Simulation summary

Calculations on Dy4SeS3 in P6_3/mmc with DFT (r2SCAN) yield a mean atomic volume of 22 A^3/atom.
With DFT (r2SCAN), we obtain for Y2O4 in C2/m a Wulff-averaged surface energy of 1.023 J/m^2, a Wulff area ratio A_{hkl}/A_total for the dominant form of 58 %, a flatness of the Wulff construction of 1, a Wulff shape elongation of 1.14, a sphericity of the equilibrium crystal shape of 0.84 and a 5 nm particle formation energy of -3.113 eV per atom.
With DFT (PBEsol), we obtain for IrInO4 in Cmmm a density of 8.65 g/cc, a ΔE vs. competing phases of 54 meV per atom and a DOS(EF) of 0.35 per eV per atom.
With DFT (r2SCAN), we obtain for Hf4GaC2 in R-3m a calculated energy band gap of 0.0 eV.
With DFT (r2SCAN), we obtain for RbCO2N5 in Cc a density of 2.43 g/cc, a ΔE vs. competing phases of 626 meV per atom and a cohesive energy (E_coh) of 4.36 eV per atom.
With DFT (r2SCAN), we obtain for SnZnCa in P6_3/mmc a mean atomic volume of 25 A^3/atom. In the lab, SnZnCa (P63mc) shows a volume of 23.86 Å³/atom (diffraction).
Calculations on TaZrC2 in R-3m with DFT (r2SCAN) yield a density of 10.26 g/cc, a ΔE vs. competing phases of -18 meV per atom, a cohesive energy (E_coh) of 8.09 eV per atom and a DOS(EF) of 0.27 per eV per atom.
Calculations on V2UO6 in P-31m with DFT (r2SCAN) yield a Wulff shape elongation of 1, a flatness of the Wulff construction of 1.11, a Wulff area ratio A_{hkl}/A_total for the dominant form of 75 %, a Wulff-averaged surface energy of 1.03 J/m^2, a 5 nm particle formation energy of -2.918 eV per atom and a sphericity of the equilibrium crystal shape of 0.93.